DFT results

Task: estimate the HSE06+D3(BJ) result for TiMo2S3Se3 (Cm).
Answer: calculated direct band gap 0.816 eV

Q: What does PBEsol+DMFT give for Mn3Ir (I4/mmm)?
A: The max. long-lived d moment (PM state) is 1.005 Bohr magnetons, the highest instantaneous on-site magnetic moment of the d electrons is 2.287 Bohr magnetons and the mass enhancement factor is 2.249.

Q: What does r²SCAN give for Ru3CoAgAl4 intermetallic (Fmm2) (+2.4% isotropic strain within the (001) plane)?
A: The cell parameter a is 4.510 Å, the cell length b is 13.41 Å, the lattice parameter c is 8.408 Å, the crystallographic density Dx is 7.547 g/cc, the mean distance to the closest neighbouring atom is 2.563 Å and the min. Co–1NN distance is 2.593 Å.

Task: estimate the WC result for BaFeSeO6 (P312).
Answer: maximum spin magnetic moment on a single atom 1.754 Bohr magnetons

Task: estimate the vdW-DF-cx result for the indium zirconium chloride In2ZrCl6 (P-31m).
Answer: harmonic mean of the directional hole effective masses 0.533 m_0, single-crystal elastic constant C11 32.54 GPa, single-crystal elastic constant C12 27.82 GPa, single-crystal elastic constant C13 8.03 GPa and single-crystal elastic constant C33 27.09 GPa

Q: What does LDA (VWN) give for D03 Fe3Al (+1.5% uniaxial deformation along [110], cell otherwise fixed)?
A: The density of states within about 0.2 eV of the Fermi energy is 1.004 states/eV per atom, the average electron speed at the Fermi level is 2.127 10⁵ m/s, the DOS spin polarization near EF is -20.96 % and the maximum spin magnetic moment on a single atom is 2.298 Bohr magnetons.
In the lab, unstrained Fe3Al (DO3, Fm-3m) shows an ordered moment of 2.18 μB (for Fe, 300 K, Fe_II site, spin moment, corrected to perfect atomic order).

Q: What does r²SCAN+rVV10 give for NbNi4 (R-3m)?
A: The total magnetic moment per atom is 0.53 μB per atom.

Q: What does PET-OMAD-S+D3(BJ) (machine-learned potential) give for CBrN (I4mm) (at 4 GPa)?
A: The cell volume per atom is 18.9 Å³/atom.

Q: What does r²SCAN give for V3Mo4 intermetallic (I4/mmm)?
A: The formation energy is -0.13 eV atom⁻¹.

Task: estimate the PBEsol result for UPd2Sn2 (I4/mmm).
Answer: formation energy -0.20 eV atom⁻¹

Task: estimate the PBEsol result for Ti2FeCo (P4/mmm).
Answer: magnetocrystalline anisotropy energy density (positive for an easy axis) 0.023 MJ/m³, atomic orbital magnetic moment (most magnetic element) 0.022 Bohr magnetons, isotropic Poisson ratio (VRH) 0.340, speed of sound (longitudinal, polycrystalline) 6.320 km/s, polycrystalline transverse sound velocity 3.113 km/s and Debye temperature ΘD from the average sound velocity 448.5 K

Q: What does optB88-vdW give for fluorite-type PtSn2 (+1.5% isotropic strain within the (111) plane)?
A: The cell volume per atom is 23.7 Å³/atom.
Measurements on unstrained PtSn2 (Fm-3m) find a volume of 22.25 Å³/atom (diffraction).

Task: estimate the PBEsol result for the potassium sodium tantalum oxide KNaTa2O6 (Amm2) (+3% isotropic strain within the (001) plane) (remark: without LO-TO splitting).
Answer: highest Γ-point phonon frequency 754 cm^-1

Q: What does PBEsol give for La2NiAlO6 (R-3) (spins alternating (10-11) planes)?
A: The total magnetic moment per atom is 0.00 μB per atom.

Q: What does PBEsol give for Co7Ni2Cu (P3m1) (-3.6% uniaxial strain along [0001])?
A: The cell volume per atom is 10.3 Å³/atom.

Task: estimate the PBEsol result for Sc3Au2Hg intermetallic (P4/mmm).
Answer: cell volume per atom 19.5 Å³/atom

Q: What does PBEsol give for a sheet of GeBiSbS4 (remark: doubtful)?
A: The ionization potential (IP) is 5.96 eV.

Task: estimate the PET-MAD-S 1.6+D3(BJ) (machine-learned potential) result for CuAl2PSe2 (I-4m2).
Answer: lowest Γ-point phonon frequency excluding acoustic modes (imaginary reported as negative) 68.51 cm^-1

Q: What does PET-MAD-S 1.6 (machine-learned potential) give for BaCaBi intermetallic (P4/nmm)?
A: The lowest Γ-point phonon frequency excluding acoustic modes (imaginary reported as negative) is 43.20 cm^-1.

Task: estimate the PBEsol result for NaBr (P63/mmc) (at 3 GPa).
Answer: calculated band gap 4.13 eV
In the lab, NaBr (NaCl structure, Fm-3m) at ambient pressure shows a band gap of 7.5 eV.

Task: estimate the PET-MAD-S 1.6 (machine-learned potential) result for TaTcIrAl intermetallic (P4/nmm).
Answer: cell volume per atom 14.9 Å³/atom

Q: What does LDA give for RhPdIn2 intermetallic (Fm-3m)?
A: The bulk modulus B0 is 173 GPa.

Task: estimate the PET-MAD-S 1.6 (machine-learned potential) result for InGa3P3Sb (P3m1).
Answer: lowest Γ-point phonon frequency excluding acoustic modes (imaginary reported as negative) 47.89 cm^-1

Task: estimate the RPA@r²SCAN result for Sc2AsSb (R-3m) (P2/m order with 50% unlike pairs).
Answer: energy difference ΔE with respect to the R-3m ordered configuration -0.231 meV atom⁻¹